Simulation summary

formula, space group, system, theory, V/N [A^3/atom], measured
Co3RuSi8, Cmmm, ε_biax = -0.75% in the (001) plane, GFN1-xTB (tight binding), 14.3, -
ZnCd3S4, P-43m, -, PET-OMAD-S+D3(BJ) (machine-learned potential), 22.6, -
β-Co, -, -, r2SCAN, 10.9, "volume = 11.13 Å³/atom (291 K, diffraction)"
W4Hf9S, P63/mmc, ε_biax = -1% in the (0001) plane, PBEsol, 19.1, -
Ga4PAs2Sb, P1, P1 order with 80% unlike pairs, PET-OMat-S (machine-learned potential), 24.5, -
Ru3IrSi4, Pm, -, PBE, 13.7, -
Cd2ZnSe3, P3m1, -, r2SCAN+D3(BJ), 26.2, -
Ga2ScYN4, Cm, under an applied pressure of 9 GPa, PET-OMAD-S (machine-learned potential), 10.8, -